Simulation summary

CdHgC4N4S4 (I-4), P substituting for S, 12.5% P / DD-RSH-CAM (remark: doubtful) / calculated maximum bandgap in the neighbourhood of the Fermi energy 3.226 eV [lab value: undoped CdHgC4N4S4 (I-4): band gap 3.27 eV]
CaV2O5 (Pmmn), Ta substituting for V, 1 in 8 / r2SCAN+rVV10 (remark: doubtful: the moment doesn't fit the electron count, so bands are partly filled on this k-mesh) / calculated maximum bandgap in the neighbourhood of the Fermi energy 2.113 eV / calculated occupied-unoccupied gap 0.000 eV